Simulation summary

According to PET-OMat-S (machine-learned potential), ordered Ge0.5SiSn0.5C (P3m1) (+1.5% biaxial strain parallel to (0001)) has a volume of 16.2 Å³/atom.

At the SCAN level, Si3CGe2 (Cm) shows a density of states within about 0.4 eV of the Fermi level of 0.115 states/eV per atom.

According to DFT-PBE, InGaN2 (P-6m2) has a density of states within about 0.2 eV of the Fermi level of 0.011 states/eV per atom.

According to PBE+D3(BJ), Cu3ZnO4 (I4mm) (lattice parameters set to ZnSn3O4 values) has a lowest optical phonon at the zone centre (negative if imaginary) of 84.42 cm⁻¹.

At the DFT-PBE level, ordered CuS0.5Se0.5 (P-6m2) (P = 3 GPa) shows a lattice constant a of 3.892 Å, a lattice constant c of 16.80 Å, a density of 5.385 g/cm³, a mean distance to the nearest neighbour of 2.286 Å, a shortest distance from Cu to its first shell of neighbours of 2.247 Å and a longest distance from Cu to its first shell of neighbours of 2.449 Å.

At the DFT-PBEsol level, Zr4AlSn (P-6m2) shows a density of states within about 0.2 eV of the Fermi level of 0.809 states/eV per atom.

According to DFT-PBEsol, NbSi3C2Ge2 (P3m1) has a density of states within about 0.2 eV of the Fermi level of 0.443 states/eV per atom.

According to GFN1-xTB (tight binding), Al4PAs3 (Amm2) (+3.6% shear strain between [001] and [010]) has a lowest optical phonon at the zone centre (negative if imaginary) of 46.41 cm⁻¹.

According to MACE-MPA-0+D3(BJ) (machine-learned potential), ScLuSi2O7 (C2) has a formation energy of -3.46 eV/atom.

Measurements on Ni4TbSi (Cmmm) find a = 5.048, b = 8.205, c = 3.942 Å (1.5 K, neutron powder diffraction, on the paper's own axes). At the DFT-PBE level, Ni4TbSi (Cmmm) (-0.5% biaxial strain parallel to (001)) shows a lattice constant a of 5.051 Å, a lattice constant b of 8.134 Å, a lattice constant c of 3.973 Å, a density of 8.583 g/cm³, a mean distance to the nearest neighbour of 2.445 Å and a shortest distance from Si to its first shell of neighbours of 2.369 Å.

At the rSCAN level, C40 TaSi2 shows a density of states within about 0.2 eV of the Fermi level of 0.343 states/eV per atom.

According to PET-OMat-S (machine-learned potential), B20 NiSi (P2_13) (under uniaxial strain of -1% in the [001] direction) has an energy relative to the unstrained cell of 0.232 meV/atom and a uniaxial stress, positive in tension of -0.785 GPa.

At the PET-OMat-S (machine-learned potential) level, gamma′-Fe4C shows a lowest optical phonon at the zone centre (negative if imaginary) of 138.6 cm⁻¹.

According to SevenNet-0 (machine-learned potential), Mo5CrN6 (C2/m) (-1% biaxial strain in the (001) plane) has a volume of 9.8 Å³/atom.

According to DFT-PBE, VMoC2 (P4/mmm) (+0.75% biaxial strain in the (110) plane) has a calculated band gap of 0.00 eV.

According to PET-OMAD-S (machine-learned potential), ordered In1.5Ga1.5N2As (P3m1) has an elastic constant C44 of 41.34 GPa, a Poisson's ratio (Hill average) of 0.322, a Vickers hardness (empirical estimate) of 6.349 GPa, a longitudinal speed of sound in a polycrystal of 5.081 km/s, a transverse speed of sound in a polycrystal of 2.604 km/s and an elastic Debye temperature of 338.1 K.